DFT results

In the lab, unstrained CeCoGe3 (I4mm) shows a band gap of 0 eV (a metal, no gap).
Q: What does HSE give for CeCoGe$_{3}$ [I4mm] (+0.5% [100] uniaxial strain)?
A: The computed band gap E$_{g}$ is 0.00 eV.

Measurements on SnS2 (P-3m1) find a band gap of 2.3 eV (hexagonal).
Task: estimate the r2SCANh result for 2H-tin(IV) sulfide.
Answer: computed band gap E$_{g}$ 2.49 eV

Task: estimate the WC result for ZrPSe [Immm].
Answer: computed band gap E$_{g}$ 0.00 eV

When Ga2Se3 (phase not stated) is measured, the band gap is 1.9 eV.
Q: What does HSE give for orthorhombic digallium triselenide [Imm2]?
A: The computed band gap E$_{g}$ is 1.60 eV.

Task: estimate the vdW-DF-cx result for YHfB$_{4}$ [Immm].
Answer: computed band gap E$_{g}$ 0.00 eV

Task: estimate the DD-RSH-CAM result for Al$_{4}$PAs$_{2}$Sb [I-42m] (+2% [100] uniaxial strain).
Answer: computed band gap E$_{g}$ 1.74 eV

Q: What does TM give for La$_{2}$NiO$_{2}$ [I4/mmm] (at the lattice parameters of La$_{2}$NiN$_{2}$)?
A: The computed band gap E$_{g}$ is 0.00 eV.

Q: What does GGA-PBEsol give for PtZn$_{2}$Si [P6$_{3}$/mmc]?
A: The computed band gap E$_{g}$ is 0.00 eV.

Q: What does GGA-PBEsol give for BaZn$_{2}$P$_{2}$ [I4/mmm]?
A: The computed band gap E$_{g}$ is 0.00 eV.

Q: What does HSE12s give for La4Ag2O [I4/mmm] (on the lattice of La4Cu2O)?
A: The computed band gap E$_{g}$ is 0.00 eV.

Task: estimate the TPSS result for RbYSe$_{2}$ [R3m].
Answer: computed band gap E$_{g}$ 2.16 eV

Q: What does GLLB-SC give for Zn$_{2}$Si$_{2}$SbAs$_{3}$ [C2]?
A: The computed band gap E$_{g}$ is 1.27 eV.

Q: What does GGA-PBEsol give for SrPb5Te6 [C2/m] (at 3 GPa)?
A: The computed band gap E$_{g}$ is 0.90 eV.

Experiment gives CuAl2 (CuAl2 type, I4/mcm) a band gap of 0 eV (a metal, no gap).
Task: estimate the HSE result for copper dialuminide [P2/m].
Answer: computed band gap E$_{g}$ 0.00 eV

In the lab, unstrained ZnSiP2 (chalcopyrite, I-42d) shows a band gap of 2.07 eV (298 K, pseudodirect, possibly indirect).
Task: estimate the DD-r2SCANH result for chalcopyrite zinc silicon diphosphide [I-42d] (-1% (100) biaxial strain).
Answer: computed band gap E$_{g}$ 1.92 eV

Task: estimate the mTASK result for LiSc2NbO6 [R3].
Answer: computed band gap E$_{g}$ 5.06 eV

In the lab, PtS2 (P-3m1) shows a band gap of 0.95 eV.
Q: What does HSE06+D3(BJ) give for 1T-platinum(IV) sulfide (remark: doubtful: it relaxed to a cell whose proportions differ from the given one's by over 8%)?
A: The computed band gap E$_{g}$ is 0.58 eV.

Q: What does GW (G₀W₀@HSE06) give for CaZnSi$_{2}$N$_{4}$ [I-4]?
A: The computed band gap E$_{g}$ is 4.61 eV.

Task: estimate the HSE result for ZrIr2In [P4/mmm].
Answer: computed band gap E$_{g}$ 0.00 eV

Q: What does HSE give for Ti$_{4}$MoPd [P4/mmm]?
A: The computed band gap E$_{g}$ is 0.00 eV.

Q: What does DD-RSH-CAM give for Li$_{6}$OTe$_{2}$ [P-3m1]?
A: The computed band gap E$_{g}$ is 2.84 eV.

Q: What does GGA-PBEsol give for Ir$_{3}$In [Pm-3m] (at the lattice parameters of Pt$_{3}$In)?
A: The computed band gap E$_{g}$ is 0.00 eV.

Q: What does HSE give for AuSnIn2 [Pm] (remark: doubtful: it relaxed to a cell whose proportions differ from the given one's by over 8%)?
A: The computed band gap E$_{g}$ is 0.00 eV.

Measurements on unstrained BP (F-43m) find a band gap of 2.0 eV (298 K).
Q: What does DFT-LDA give for zinc blende boron monophosphide (-3.6% [001] uniaxial strain)?
A: The computed band gap E$_{g}$ is 0.50 eV.

Task: estimate the HISS result for V4ZnAlC2 [P-6m2].
Answer: computed band gap E$_{g}$ 0.00 eV

Task: estimate the PBEsol+U result for LiGaSiSe$_{4}$ [I-4].
Answer: computed band gap E$_{g}$ 2.54 eV

Task: estimate the vdW-DF3-opt1 result for In$_{2}$NP [P3m1] (+1.5% equibiaxial strain in (0001), other strain components zero).
Answer: computed band gap E$_{g}$ 0.00 eV

Task: estimate the AM05 result for In$_{3}$GaPSb$_{3}$ [R3m] (2 GPa).
Answer: computed band gap E$_{g}$ 0.00 eV

Task: estimate the HSE result for BaPt2In2 [I4/mmm] (at 3 GPa).
Answer: computed band gap E$_{g}$ 0.00 eV

Q: What does GGA-PBEsol give for HfNbCr4 [F-43m]?
A: The computed band gap E$_{g}$ is 0.00 eV.

In experiments on CdTe (zinc blende, F-43m), the band gap is 1.47 eV (298 K).
Task: estimate the HSE result for cadmium(II) telluride [Pnma].
Answer: computed band gap E$_{g}$ 1.19 eV

Task: estimate the DD-r2SCANH result for K$_{4}$SeTe [R-3m].
Answer: computed band gap E$_{g}$ 3.83 eV